formula; space group; case; theory; remark; result; experiment
Ba2SrCaSe4; Cmmm; -; PBEsol0+SOC; -; calculated bandgap 3.24 eV; -
alpha-gallium sesquioxide; -; ε_[1-100] = +4.5%, uniaxial; r²SCAN; -; static dielectric constant 15.7; Ga2O3 (alpha, corundum, R-3c): static permittivity = 12.14 (film, in the basal plane, 300 K, infrared ellipsometry with LST relation)
SrCa2Au3; P4/mmm; -; PBEsol; -; "density of states within about 0.2 eV of the Fermi energy 0.646 states/eV per atom; GH 22.57 GPa; modulus of elasticity (Hill average) 59.39 GPa; elastic stiffness constant C11 79.42 GPa; elastic stiffness constant C12 39.17 GPa; elastic stiffness constant C13 42.45 GPa"; -
SrCu2SiTe4; I222; -; PBEsol; "doubtful: it relaxed to a cell whose proportions differ from the given one's by over 8%; without LO-TO splitting"; highest optical phonon frequency at Γ 341 cm⁻¹; -
Hf3PbO8; Immm; -2% (001) biaxial strain; r²SCAN; without LO-TO splitting; highest optical phonon frequency at Γ 813 cm⁻¹; -
RuPt2AgAl2; P-4m2; -; PBEsol; -; "min. optical phonon freq. at Γ (imag. as negative) 84.41 cm⁻¹; phonon contribution to the basal-plane electrical resistivity at 300 K 23.45 uOhm cm; ρc (phonon-limited, 300 K) 73.62 uOhm cm; electron-phonon interaction constant lambda 0.255; average distance an electron travels between collisions at 300 K 6.739 nm"; -
Au2Ag8InSb; C2/m; pressure: 10 GPa; r²SCAN; -; average volume per atom 16.9 A^3/atom; -
Ga2AlTe3; C2/m; ε_[010] = -1.2%, uniaxial; rVV10; -; min. optical phonon freq. at Γ (imag. as negative) 39.65 cm⁻¹; -
Sr3Ca5As4; C2; under +1.12% shear between [010] and [001]; r²SCAN; -; "energy difference ΔE with respect to the unstrained lattice -0.045 meV/atom; tangential stress 0.170 GPa"; -
Ga3Al2P2As3; R3m; -; r2SCAN+D4; -; calculated min. direct gap 1.602 eV; -
CsLiCd3O4; Cm; -; HSE06; -; "lattice constant a 12.21 angstrom; unit-cell parameter b 3.761 angstrom; lattice parameter c 8.627 angstrom; density 6.212 g/cm^3; mean nearest-neighbour distance 2.210 angstrom; β (conventional cell) 133.1 deg"; -
MnPdNi4; F-43m; -; PBEsol; doubtful; spin polarization near EF -25.84 %; -
D022 WNi3; -; -; AM05; -; average volume per atom 11.4 A^3/atom; -
Ag4Au4Ge; I4/mmm; -; PBEsol; without LO-TO splitting; highest optical phonon frequency at Γ 152 cm⁻¹; -
LaPdNiZn; R3m; -; PBEsol; -; min. optical phonon freq. at Γ (imag. as negative) 81.40 cm⁻¹; -
LaYO2Te; I4mm; -; LDA; -; hole conductivity effective mass (directional harmonic mean) 0.446 m₀; -
LaInSi2; P-3m1; -; HSE06; without LO-TO splitting; highest optical phonon frequency at Γ 314 cm⁻¹; -
TiZn3; P63/mmc; -; LDA+SOC; -; density of states within about 0.2 eV of the Fermi energy 0.510 states/eV per atom; -
CaMgBiI; R-3m; -; LDA; -; calculated min. direct gap 1.562 eV; -
TaNi5; Cmmm; -; PBEsol+SOC; -; density of states within about 0.2 eV of the Fermi energy 0.787 states/eV per atom; -
NiCuAl2; R3m; -; PET-OMat-S (machine-learned potential); -; "GH 54.23 GPa; modulus of elasticity (Hill average) 141.7 GPa; elastic stiffness constant C11 175.3 GPa; elastic stiffness constant C12 94.61 GPa; elastic stiffness constant C13 73.65 GPa; elastic stiffness constant C33 276.2 GPa"; -
CN; Pnnm; ε_[010] = -1%, uniaxial; HSE06; -; calculated bandgap 5.37 eV; -
Hf2N2AtBr; C2/c; -; r2SCAN+D3(BJ); -; average electron effective mass 0.45 m₀; -
ScZrIn; I4mm; -; PBEsol; -; room-temperature resistivity 27.8 uOhm cm; -
Sn2CN4; Aea2; ε_[001] = +1.2%, uniaxial; BLYP; -; average volume per atom 20.2 A^3/atom; -
CsCl-type cobalt monosilicide; -; under +4.5% shear between [001] and [110]; PBEsol; -; "density of states within about 0.2 eV of the Fermi energy 0.893 states/eV per atom; ⟨vF⟩ 2.540 10⁵ m/s; spin polarization near EF -54.49 %; max. atomic spin moment ms 0.484 μB; energy difference ΔE with respect to the unstrained lattice 5.350 meV/atom; tangential stress 3.716 GPa"; -
Sc2InAl3N6; Pm; -; r2SCAN+D3(BJ)-ATM; -; average volume per atom 10.0 A^3/atom; -
TaWMo2C4; Pmm2; -; r²SCAN; -; density of states within about 0.2 eV of the Fermi energy 0.373 states/eV per atom; -
BaCu2AsP; I4mm; using the BaRh2AsP cell parameters; PBEsol; -; ρλ figure of merit for c-axis transport 22.84 10⁻¹⁶ Ω m²; -
silicon(IV) oxide; P1; -; vdW-DF-cx; -; average volume per atom 16.8 A^3/atom; volume = 14.74 Å³/atom (diffraction)
Al5P4As; I-4m2; -; PBEsol; -; average volume per atom 20.9 A^3/atom; -
In4Al3As2Sb5; R3m; -; LDA; -; calculated bandgap 0.00 eV; -